When a (100) film of Co₂Pd₂Ni₅ (about 10 Å thick (on the ordered crystal's own axes)) is calculated with PBEsol, the a is 3.551 Å, the b lattice parameter is 5.658 Å, the ⟨dNN⟩ is 2.416 Å and the distance between the outermost atomic planes is 9.463 Å. When LaAuAl in Imm2, orthorhombic is calculated with r2SCAN, the a is 4.649 Å, the b lattice parameter is 7.717 Å and the lattice constant c is 7.917 Å. When Hf substituting for Yb (9-fold site) in Yb5Ag3 in Fmmm (1 in 20) is calculated with PBEsol, the a is 10.84 Å, the b lattice parameter is 10.83 Å, the lattice constant c is 13.99 Å, the mean dopant-site bond length (CN = 9) is 3.185 Å and the ΔV/V (per-atom volumes) is -1.837 %. When Fe2Ni7 in P-31m is calculated with r2SCAN, the a is 4.309 Å and the lattice constant c is 6.053 Å. We ran r2SCAN on an As dopant on a Te site (site 2 of 2) in Pb₄SnSe₂Te₃ in C2/m, monoclinic (1 in 9) (remark: doubtful: the cells may differ in a second way, such as a distortion that only some of them made, so their differences needn't come from the stated change) and found that its a is 7.864 Å, its b lattice parameter is 4.450 Å, its lattice constant c is 18.31 Å, its mean dopant-site bond length (CN = 6) is 3.011 Å and its ΔV/V (per-atom volumes) is -1.252 %. When chalcopyrite MgSiP2 in I-42d is calculated with r2SCAN, the a is 5.722 Å and the lattice constant c is 10.19 Å. In the lab, it shows a = 5.721 Å. We ran r2SCAN on Si substituting for N (next to 1 Al, 2 Ga and 1 In) in InGaAlN3 in Cc (16.7% Si) and found that its a is 10.12 Å, its b lattice parameter is 5.877 Å, its lattice constant c is 5.598 Å, its mean dopant-site bond length (CN = 4) is 2.396 Å and its ΔV/V (per-atom volumes) is 13.33 %. When a Mn dopant on a Nb site in NbCoAl in I4mm, tetragonal (1 in 9) is calculated with r2SCAN (remark: doubtful: the cells may be in different spin or electronic states, so their differences needn't come from the stated change), the a is 2.890 Å, the lattice constant c is 10.17 Å, the mean dopant-site bond length (CN = 14) is 2.853 Å and the ΔV/V (per-atom volumes) is -0.388 %. We ran PBEsol on Sc substituting for Y in Y2Pt3CuGa4 in C222 (1 in 6) and found that its a is 5.718 Å, its b lattice parameter is 5.723 Å, its lattice constant c is 10.76 Å, its mean dopant-site bond length (CN = 16) is 3.224 Å and its ΔV/V (per-atom volumes) is -1.046 %. We ran r2SCAN on CaMg₂Pt₉ in R-3m, rhombohedral and found that its a is 5.288 Å and its lattice constant c is 26.16 Å. We ran r2SCAN on a Ni dopant on a Fe site in D019 Fe₃Ga (1 in 18) and found that its a is 5.153 Å, its lattice constant c is 4.217 Å, its mean dopant-site bond length (CN = 12) is 2.568 Å and its ΔV/V (per-atom volumes) is -0.278 %. We ran PBEsol on an In dopant on an Al site in terbium dialuminide (TbAl₂) in Fd-3m, cubic (1 in 16) and found that its a is 7.813 Å, its mean dopant-site bond length (CN = 6) is 2.820 Å and its ΔV/V (per-atom volumes) is 1.462 %. When a Co dopant on an Al site in Cu2Sb-type manganese aluminum germanide in P4/nmm, tetragonal (12.5% Co) is calculated with r2SCAN, the a is 3.830 Å, the lattice constant c is 5.984 Å, the mean dopant-site bond length (CN = 9) is 2.589 Å and the ΔV/V (per-atom volumes) is -1.526 %. When a Si dopant on a Ga site (next to 3 As and 1 P) in InGa₃PAs₃ in Pmm2, orthorhombic (1 in 12) is calculated with r2SCAN, the a is 4.046 Å, the b lattice parameter is 8.116 Å, the lattice constant c is 5.736 Å, the mean dopant-site bond length (CN = 4) is 2.387 Å and the ΔV/V (per-atom volumes) is 0.418 %. When MgYSc₂O in P4/mmm, tetragonal is calculated with r2SCAN, the a is 4.521 Å and the lattice constant c is 4.778 Å. We ran r2SCAN on a Co dopant on a Ni site (site 3 of 4) in CaY₃Ni₈ in Cm, monoclinic (1 in 24) and found that its a is 8.698 Å, its b lattice parameter is 5.055 Å, its lattice constant c is 8.738 Å, its mean dopant-site bond length (CN = 6) is 2.499 Å and its ΔV/V (per-atom volumes) is 0.360 %. We ran r2SCAN on a Pt dopant on a Ti site (site 2 of 2) in Ti₃NiS₆ in R-3, rhombohedral (16.7% Pt) and found that its a is 5.905 Å, its lattice constant c is 16.99 Å, its mean dopant-site bond length (CN = 6) is 2.451 Å and its ΔV/V (per-atom volumes) is 1.278 %. When AsSeCl in P63mc is calculated with r2SCAN+D3(BJ), the a is 3.702 Å, the lattice constant c is 12.12 Å, the crystal density is 4.371 g/cm3, the ⟨dNN⟩ is 2.627 Å and the average spacing between adjacent layers is 6.062 Å. When a Nb dopant on a W site (next to 8 W) in Ta₄W₅ in I4/mmm, tetragonal (1 in 15) is calculated with r2SCAN, the a is 9.691 Å, the lattice constant c is 3.217 Å, the mean dopant-site bond length (CN = 8) is 2.812 Å and the ΔV/V (per-atom volumes) is 0.537 %. We ran r2SCAN+D3(BJ) on a P dopant on a S site (1-fold site) in BiSbOS₂ in P4/nmm, tetragonal (12.5% P) and found that its a is 3.868 Å, its lattice constant c is 13.87 Å, its average distance from the impurity site to its closest neighbour is 2.422 Å and its ΔV/V (per-atom volumes) is 0.105 %. When a Sc dopant on a Mg site in magnesium tetraboride (MgB₄) in Pnma, orthorhombic (1 in 8) is calculated with r2SCAN, the a is 5.400 Å, the b lattice parameter is 4.375 Å, the lattice constant c is 7.523 Å, the mean dopant-site bond length (CN = 5) is 2.486 Å and the ΔV/V (per-atom volumes) is 0.059 %. When CaZn2Bi2 in P-3m1 is calculated with r2SCAN, the a is 4.564 Å, the lattice constant c is 7.592 Å, the crystal density is 7.138 g/cm3, the ⟨dNN⟩ is 2.878 Å and the closest atom–atom distance is 2.781 Å. We ran PBEsol on La4SbN2 in Cmcm and found that its a is 4.000 Å, its b lattice parameter is 12.63 Å and its lattice constant c is 12.96 Å. We ran r2SCAN on a Lu dopant on a Ba site (site 1 of 2) in Ba₂ZnO₃ in C2/c, monoclinic (1 in 8) and found that its a is 5.848 Å, its b lattice parameter is 11.37 Å, its lattice constant c is 12.32 Å, its mean dopant-site bond length (CN = 6) is 2.375 Å and its ΔV/V (per-atom volumes) is -2.086 %.